Simulation summary

| Compound | Symmetry | System | Theory | Remark | Result | experiment |
|---|---|---|---|---|---|---|
| cotunnite-type calcium dihydride | - | - | RPBE | - | heat of formation -0.48 eV per atom | formation enthalpy -188 kJ/mol (298 K, calorimetry) |
| C15 LaRu2 | - | - | r2SCAN+rVV10 | - | magnetization M 0.10 Bohr magnetons per atom | - |
| monoclinic Ga4SnSe7 (gallium tin selenide) | Pc, #7 | - | r2SCAN meta-GGA | - | lattice constant a 7.641 angstrom; b-axis length 6.740 angstrom; lattice constant c 13.151 angstrom | a = 7.577, b = 6.666, c = 13.023 Å (293 K, X-ray diffraction, on the paper's own axes) |
| vacancy-ordered double perovskite Cs2TeBr6 | Fm-3m | on the r2SCAN+rVV10 structure | G0W0 and the Bethe-Salpeter equation, for the lowest exciton, which may be dark or indirect | estimated for the indirect exciton, with the direct one at 3.27 eV | calculated E_g^opt 2.95 eV | optical gap 2.68 eV (powder, UV-visible absorption) |
| pyrite-type NiS2 | Pa-3 | - | DFT-LDA | - | bulk modulus B_0 138 GPa | bulk modulus 109 GPa (vaesite, isothermal, linear P-V fit to 4 GPa, static compression) |
| hexagonal Sc3In | P6_3/mmc, #194 | - | HSE06 hybrid DFT | - | spin moment at the Sc site 0.43 μ_B | ordered moment 0.051 μB (for Sc, magnetisation) |
| monoclinic AlVTe2O8 | P2_1/c, #14 | - | vdW-DF2 | - | lattice constant a 8.281 angstrom; b-axis length 4.914 angstrom; lattice constant c 18.107 angstrom; β angle 112.92 ° | a = 7.935 Å (298 K, X-ray diffraction, on the paper's own axes) |
| perovskite potassium zinc trifluoride | Pm-3m, #221 | - | HSEsol | of the electrons alone, at long wavelengths | RI 1.49; optical anisotropy Δn 0.000 | refractive index 1.53 (at 589 nm) |